DFT results

compound & space group & system & functional & remark & top optical phonon [cm-1] & experiment \\
\hline
Cu$_{2}$In & #15 & +2.4% biaxial (010) strain at constant perpendicular cell length & HSE06 & without LO-TO splitting & 180 & - \\
Mn4GaAl & Cmmm & -3.6% biaxial strain in the (001) plane, other dimensions held & PBEsol & without LO-TO splitting & 429 & - \\
SrPbV$_{2}$O$_{8}$ & #147 & - & PBEsol & without LO-TO splitting & 975 & - \\
rock salt gallium arsenide & #225 & - & PET-MAD-S 1.6 (machine-learned potential) & without LO-TO splitting & 114 & GaAs (F-43m): highest zone-centre phonon 267.5 cm⁻¹ (zone-centre TO phonon) \\
B$_{4}$P$_{3}$N & #44 & - & r2SCAN+rVV10 & without LO-TO splitting & 1175 & - \\
CsLiMgS$_{2}$ & #119 & - & MACE-MPA-0+D3(BJ) (machine-learned potential) & without LO-TO splitting & 402 & - \\
WCo$_{2}$Ni & #123 & - & PBEsol & without LO-TO splitting & 258 & - \\
CuGaW$_{2}$O$_{6}$ & #146 & (0001)-plane biaxial strain: -0.8% & r2SCAN & without LO-TO splitting & 675 & - \\
K6OTe2 & Fm-3m & - & r2SCAN & without LO-TO splitting & 337 & - \\
CaCu$_{2}$Sn$_{2}$ & #12 & -0.5% axial strain in the [001] direction & r2SCAN & without LO-TO splitting & 220 & - \\
NbRh & #123 & +1.6% biaxial (100) strain at constant perpendicular cell length & r2SCAN & without LO-TO splitting & 200 & - \\
Nb3W2Mo & P2/m & +0.75% uniaxial strain along [001] & r2SCAN & without LO-TO splitting & 243 & - \\
La$_{2}$PdCuGe$_{2}$ & #187 & pressurized to 3 GPa & MACE-MPA-0 (machine-learned potential) & without LO-TO splitting & 201 & - \\
SrZnAsF & #129 & - & LDA & without LO-TO splitting & 308 & - \\
Ba$_{2}$SrW$_{2}$O$_{9}$ & #166 & +2.25% shear, axes [1$\bar{1}$00] and [0001] & PBEsol & without LO-TO splitting & 872 & - \\
Ca$_{8}$Cd$_{3}$Ag & #89 & cell parameters taken from Ca$_{8}$Zn$_{3}$Ag & PBEsol & without LO-TO splitting & 183 & - \\
CdSnSiO5 & C2/c & at 4 GPa & PBEsol & without LO-TO splitting & 948 & - \\
LaAu2Zn2 & I4/mmm & +1% uniaxial strain along [001] & PBEsol & without LO-TO splitting & 164 & - \\
RbCs$_{2}$TeH & #123 & - & MACE-MPA-0 (machine-learned potential) & without LO-TO splitting & 628 & - \\
Mg$_{2}$CdHg$_{4}$Te$_{7}$ & #160 & - & PET-OMat-S+D3(BJ) (machine-learned potential) & without LO-TO splitting & 264 & - \\
InGa3AlAs5 & R3m & - & GFN1-xTB (tight binding) & without LO-TO splitting & 330 & - \\
Ca$_{2}$ZnO$_{3}$ & #71 & cell parameters taken from Sr$_{2}$ZnO$_{3}$ & SevenNet-l3i5 (machine-learned potential) & without LO-TO splitting & 503 & - \\
Sr$_{3}$PbTe$_{4}$ & #47 & - & PET-MAD-S 1.6 (machine-learned potential) & without LO-TO splitting & 138 & - \\
RbMgRhH$_{6}$ & #216 & - & MACE-MPA-0 (machine-learned potential) & without LO-TO splitting & 1878 & - \\